MnFeAl3 (space group Cmcm) | PET-OMat-S (machine-learned potential) | highest zone-center phonon frequency of the computed cell: 389.9 cm⁻¹ | energy relative to the composition-weighted average of Fe2Al3 and Mn2Al3 in their I4/mmm forms: 24.55 meV/atom
TiAlRu2 (space group C2/m) | PET-OMat-S (machine-learned potential) | highest zone-center phonon frequency of the computed cell: 332.9 cm⁻¹
VCo (space group Cmmm) | MACE-MPA-0 (machine-learned potential) | highest zone-center phonon frequency of the computed cell: 239.0 cm⁻¹
HfFe2Sn (space group Fm-3m) | r2SCAN | highest zone-center phonon frequency of the computed cell: 263.6 cm⁻¹
Li3H3I2ClBr3 (space group Cm) | r2SCAN | highest zone-center phonon frequency of the computed cell: 2750 cm⁻¹ | energy relative to the composition-weighted average of LiHClBr and LiHIBr in their Cm forms: 3.114 meV/atom
Zn5CdSe6 (space group P31m) | r2SCAN | highest zone-center phonon frequency of the computed cell: 223.1 cm⁻¹ | energy relative to the composition-weighted average of CdSe and ZnSe in their P63mc forms: 5.109 meV/atom
CoPdNi4 (space group P2/m) | PET-OMat-S (machine-learned potential) | highest zone-center phonon frequency of the computed cell: 281.3 cm⁻¹ | energy relative to the composition-weighted average of CoNi2 and PdNi2 in their I4/mmm forms: 28.23 meV/atom
GaIn4As3N2 (space group Imm2) | r2SCAN | highest zone-center phonon frequency of the computed cell: 578.3 cm⁻¹ | energy relative to the composition-weighted average of GaIn4N5 and GaIn4As5 in their Imm2 forms: 120.3 meV/atom
MgInIBrCl (space group Pmmm) | vdW-DF | highest zone-center phonon frequency of the computed cell: 304.5 cm⁻¹
In3AlSb4 (space group Pmm2) | r2SCAN | highest zone-center phonon frequency of the computed cell: 303.3 cm⁻¹
B2 YCu | r2SCAN | highest zone-center phonon frequency of the computed cell: 168.2 cm⁻¹ | Poisson's ratio (Voigt–Reuss–Hill average): 0.286 | longitudinal wave velocity of the polycrystalline aggregate: 4.515 km s⁻¹ | isotropic aggregate VS: 2.470 km s⁻¹ | Debye temperature ΘD from the average sound velocity: 298.3 K [experiment: Poisson's ratio = 0.3 (from measured elastic constants); YCu (Pnma): Debye temperature = 260 K (calorimetric, calorimetry 2-80 K)]
Ge2CSi5 (space group I-4) | HISS | highest zone-center phonon frequency of the computed cell: 736.0 cm⁻¹ | energy relative to the composition-weighted average of Ge3Si5 and C3Si5 in their I-42m forms: 71.08 meV/atom